We ran AM05 on ZrNiCu4 (F-43m) and found that its heat of formation is -0.2 eV/atom.
We ran DFT-PBEsol on Sr2SSe (R3m) and found that its heat of formation is -2.1 eV/atom.
We ran DFT-r2SCAN on Sn3Si7 (I-4m2) and found that its length of lattice vector a is 4.060 Å, its lattice constant c is 29.15 Å, its ρ_calc is 3.821 g/cm3, its mean NN distance is 2.471 Å, its shortest Sn–X distance (X in the first shell) is 2.561 Å and its longest Sn bond length in the first coordination shell is 2.740 Å.
When CsLiPtF6 (P312) is calculated with DFT-r2SCAN, the atomic volume is 18 A^3/atom.
We ran rVV10+SOC on Zr3S2Se4 (P-3m1) (-2% equibiaxial strain in (0001)) (remark: without LO-TO splitting) and found that its highest Γ-point phonon frequency is 321 cm⁻¹.
When CsLi2BiBr6 (R-3) (+0.5% equibiaxial strain in (10-10)) is calculated with DFT-r2SCAN, the strain energy is 0.139 meV atom⁻¹ and the direction-averaged in-plane stress σ_ip (positive for tension) is 0.118 GPa.
When La4Ga2SiGe5 (C2) is calculated with DFT-r2SCAN, the ρ_calc is 6.399 g/cm3, the mean NN distance is 2.674 Å, the length of lattice vector a is 6.289 Å, the lattice constant b is 14.26 Å, the lattice constant c is 6.289 Å and the angle between the a and c axes of the conventional cell is 91.49 deg.
When CuPt-ordered GaAlAs2 (pressure: 1.5 GPa) is calculated with DFT-r2SCAN, the atomic volume is 22 A^3/atom.
When marcasite FeTe2 (pressure: 1.5 GPa) is calculated with DFT-PBEsol, the θ_D from the mean sound velocity is 379.7 K.
We ran DFT-r2SCAN on hexagonal Mn3Ge (P63/mmc) (+1.6% biaxial strain in the (0001) plane) and found that its out-of-plane strain ε_⊥ for the (0001) orientation is -0.289 %.
When Sc3AlN4 (Pm-3m) (pressure: 6 GPa) is calculated with MACE-MPA-0 (machine-learned potential), the atomic volume is 11 A^3/atom.
When AgCa2GaSe4 (I-42m) is calculated with DFT-PBEsol, the effective mass of electrons is 0.20 m₀.
When Y2PtZn (P4/mmm) is calculated with DFT-HSE06, the atomic volume is 22 A^3/atom.
When BeGa2SiN4 (I-42m) is calculated with OFR2, the harmonic mean of the directional hole effective masses is 0.538 m₀.
When stannite-type Cu2ZnSnS4 is calculated with DFT-r2SCAN, the softest optical mode frequency at q = 0 (negative if unstable) is 75.19 cm⁻¹, the average κ_L at 300 K is 9.816 W/mK, the lattice thermal conductivity perpendicular to the c axis at 300 K is 10.05 W/mK, the c-axis lattice thermal conductivity at 300 K is 9.346 W/mK and the directionally averaged lattice thermal conductivity at 300 K without isotope scattering is 9.944 W/mK. As measured, it has a thermal conductivity of 3 W/(m K) (300 K, measured total conductivity of a poor electrical conductor).
When MgGeP2O8 (C2/m) (+1% uniaxial strain along [001]) is calculated with B3PW91, the calculated smallest valence-to-conduction band gap at the same k-point is 5.888 eV.
We ran OFR2 on orthorhombic PtSi (Pnma) and found that its mean density of states in a window of roughly ±0.4 eV centred on E_F is 0.240 states/eV per atom.
When rock-salt ZnTe (Fm-3m) is calculated with AM05, the mean density of states in a window of roughly ±0.2 eV centred on E_F is 0.489 states/eV per atom and the average Fermi velocity is 6.349 10⁵ m/s.
We ran DFT-HSE06 on KZrF5 (Immm) and found that its calculated E_gap is 8.3 eV.
We ran DFT-r2SCAN on Rb2TiCl4Br2 (I4/mmm) (remark: without LO-TO splitting) and found that its highest Γ-point phonon frequency is 333 cm⁻¹.
When Ba2HfZrO6 (P4/mmm) (-1.6% equibiaxial strain in (001)) is calculated with DFT-r2SCAN, the out-of-plane strain ε_⊥ for the (001) orientation is 0.879 %.
When HfTiCu4Al2 (P-6m2) is calculated with BEEF-vdW, the mean density of states in a window of roughly ±0.2 eV centred on E_F is 0.405 states/eV per atom.
When PbSnS2 (R3m) is calculated with DFT (LDA), the softest optical mode frequency at q = 0 (negative if unstable) is 53.54 cm⁻¹.
When MgLa2HfO6 (R3) is calculated with HSE06+BSE (remark: doubtful), the exciton binding energy (lowest direct state) is 0.731 eV, the lowest bright exciton energy is 5.744 eV and the refractive index at 589 nm including excitonic effects is 2.150.